Computed values

Within DFT (PBEsol), Co1 Fe2 Mn1 (R$\bar{3}$m, #166) (remark: doubtful) is found to have a magnetic moment of 0.76 μB/atom.
Within PBEsol+SOC, Br2 Cu1 F2 K2 (C2/m, #12) is found to have a magnetic moment of 0.14 μB/atom.
Within r2SCAN+D3(BJ), Ca1 Ge1 H1 In1 (P3m1, #156) is found to have a calculated direct band gap of 1.432 eV.
Cu1 Rh2 Ru1 Zr8 (I4/mmm, #139) was studied in PET-OMAD-S (machine-learned potential), where its heat of formation equals -0.42 eV atom⁻¹.
Within r2SCAN+D4, Cu4 O1 S3 (I$\bar{4}$2m, #121) is found to have a V/N of 15.5 Å3/atom.
Within rVV10, F1 In1 Se1 (C2/m, #12) is found to have a heat of formation of -1.39 eV atom⁻¹.
Ag2TeI6 (R-3) was studied in HSE06+D3, where its calculated electronic band gap equals 2.33 eV.
Within r2SCANh, ordered In$_{0.25}$Al$_{0.75}$N (P3m1, #156) (uniaxial [0001] strain of +3%) is found to have a calculated direct band gap of 2.177 eV.
Within MACE-MPA-0 (machine-learned potential), La4Y2O9 (P-3m1) is found to have a G$_{Hill}$ of 26.88 GPa, an E$_{Hill}$ of 74.79 GPa, an elastic tensor component C$_{11}$ of 187.3 GPa, an elastic tensor component C$_{12}$ of 125.8 GPa, an elastic tensor component C$_{13}$ of 78.41 GPa and an elastic tensor component C$_{33}$ of 131.0 GPa.
Within MS2, Ba1 Bi1 O6 Pt1 (P312, #149) (ε = +1% along [11$\bar{2}$0], all other strain components zero) is found to have a density of states N(E) averaged over approximately E$_{F}$ ± 0.2 eV of 0.880 states/eV per atom.
Within hybrid DFT (HSE06), Ba2 Ru1 Se6 Sr1 (R$\bar{3}$, #148) (remark: doubtful) is found to have a V/N of 29.6 Å3/atom.
Ag1 Au2 Cu1 (Cmmm, #65) was studied in PET-OMAD-S (machine-learned potential) (remark: without LO-TO splitting), where its ω$_{max}$(Γ) equals 199 1/cm.
Au1 Nb1 (P4/mmm, #123) was studied in HISS, where its min. optical phonon freq. at Γ (imag. as negative) equals 138.7 1/cm.
Au4 Rb4 S3 Se1 (Imm2, #44) was studied in PET-OMAD-S (machine-learned potential), where its bulk elastic modulus equals 15 GPa.
Within r2SCAN+D3(BJ), Cd1 Ga2 Te4 (R$\bar{3}$m, #166) is found to have a V/N of 31.5 Å3/atom. When Cd1 Ga2 Te4 (I-4) is measured, the volume is 31.32 Å³/atom (diffraction).
BeCd4Se3Te2 (Imm2) (at 3 GPa) was studied in hybrid DFT (HSE06), where its min. optical phonon freq. at Γ (imag. as negative) equals 24.50 1/cm.
Al4 Ca1 O8 Sr1 (F$\bar{4}$3m, #216) was studied in DFT (PBEsol) (remark: without LO-TO splitting), where its ω$_{max}$(Γ) equals 780 1/cm.
ordered Hf$_{0.75}$Zr$_{0.25}$Se$_{2}$ (C2/m, #12) was studied in HSEsol, where its calculated direct band gap equals 0.565 eV.
Within DFT (r2SCAN), CdMgSeTe (I212121) is found to have a total (electronic + ionic) dielectric constant of 8.6.
RbLiZnO2 (P3m1) (on the lattice of KLiZnO2) was studied in DFT (PBEsol), where its total (electronic + ionic) dielectric constant equals 9.1.
Within PBEsol+DMFT, La1 Ni2 P2 (I4/mmm, #139) (6 GPa) is found to have a maximum long-time d-shell magnetic moment in the paramagnetic phase of 0.029 Bohr magnetons, a largest equal-time local magnetic moment of any d shell of 0.977 Bohr magnetons and a quasi-particle mass in units of the bare band mass of 1.165.
Within rigid-ion Morse (force field), Mg3ZnO4 (C2/m) is found to have a V/N of 9.4 Å3/atom.
Ir1 Ni1 P2 Sr1 (I$\bar{4}$m2, #119) was studied in MACE-MPA-0 (machine-learned potential), where its G$_{Hill}$ equals 25.36 GPa, its E$_{Hill}$ equals 67.98 GPa, its elastic tensor component C$_{11}$ equals 151.3 GPa, its elastic tensor component C$_{12}$ equals 41.06 GPa, its elastic tensor component C$_{13}$ equals 49.92 GPa and its elastic tensor component C$_{33}$ equals 80.22 GPa.
PdCoO$_{2}$ delafossite (5 GPa) was studied in DFT (LDA), where its density of states N(E) averaged over approximately E$_{F}$ ± 0.2 eV equals 0.144 states/eV per atom.
HfTe (I41md) was studied in DFT (LDA), where its V/N equals 22.4 Å3/atom.
Al2 Na2 S3 Se1 (C2, #5) was studied in DFT (PBEsol), where its bulk elastic modulus equals 34 GPa.
Within PET-OMat-S (machine-learned potential), Cd4 S2 Te3 Zn1 (R3m, #160) is found to have a V/N of 30.7 Å3/atom.
As1 B2 Ga4 N4 P1 (Cm, #8) was studied in rSCAN, where its harmonic average of the effective mass of holes over crystal directions equals 0.316 m0.
Within GFN1-xTB (tight binding), ordered Ge$_{0.625}$Si$_{0.375}$ (Pm, #6) (biaxial ε$_{∥}$ = +1.2%, (001) plane) is found to have a min. optical phonon freq. at Γ (imag. as negative) of 55.73 1/cm.
Within DFT (PBEsol), Ca2AgAu5Ga4 (Immm) is found to have a bulk elastic modulus of 95 GPa.
La1 Pt2 Sc1 Zn1 (I$\bar{4}$m2, #119) (biaxial ε$_{∥}$ = -3%, (001) plane) was studied in HSEsol, where its min. optical phonon freq. at Γ (imag. as negative) equals 78.00 1/cm.
Within HISS, Al2 As1 B2 P3 (P3m1, #156) is found to have a calculated electronic band gap of 1.00 eV.